DFT results

BaCaAsBr [R-3m]
functional: DFT-r2SCAN
E_f: -1.86 eV/atom

ScHBrI [P3m1]
functional: HSE06+D3(BJ)
calculated smallest valence-to-conduction band gap at the same k-point: 3.172 eV

K2CuAuI6 [I4/mmm]
functional: DFT-PBEsol
remark: without LO-TO splitting
highest phonon wavenumber at q = 0 (without LO–TO splitting): 251 cm-1

C6Al2Cl10N2S4 [P-1], at 1.5 GPa
functional: HSE06+D3
cell parameter a: 6.801 Å
unit cell dimension b: 7.066 Å
cell length c: 11.28 Å
density: 2.147 g cm⁻³
average nearest-neighbor distance: 1.753 Å
d_min(Cl–first shell): 1.675 Å
experimental value: C6Al2Cl10N2S4 (P-1): a = 7.202, b = 7.229, c = 11.284 Å (293 K, X-ray diffraction, on the paper's own axes)

Ti5In3 [Cmmm]
functional: DFT-r2SCAN
bulk modulus B: 108 GPa

C7H10Se5 [P1]
functional: evGW@r²SCAN
calculated band gap: 3.95 eV

PbSnMgTe3 [C2/m], C2-ordered, unlike-pair fraction 57%
functional: DFT-r2SCAN
V/N: 31.2 Å³ per atom

Na4UO5 [I4/m], uniaxially strained by +2.25% along [001]
functional: PBEsol+SOC
calculated band gap: 1.84 eV

HgZr2Mo [P4/mmm], cell parameters taken from MgZr2Mo
functional: TM
D(E) averaged from about 0.2 eV below to about 0.2 eV above EF: 0.830 states/eV per atom
mean magnitude of the group velocity on the Fermi surface: 3.651 10⁵ m/s

Nb5Te4 [I4/m]
functional: DFT-r2SCAN
V/N: 22.1 Å³ per atom
experimental value: volume = 21.63 Å³/atom (diffraction)

ordered Ba0.5Sr0.5PtSi [P-6m2]
functional: DFT-PBEsol
D(E) averaged from about 0.4 eV below to about 0.4 eV above EF: 0.713 states/eV per atom

Hf2Co2Zn [Immm]
functional: DFT-PBEsol
D(E) averaged from about 0.2 eV below to about 0.2 eV above EF: 0.865 states/eV per atom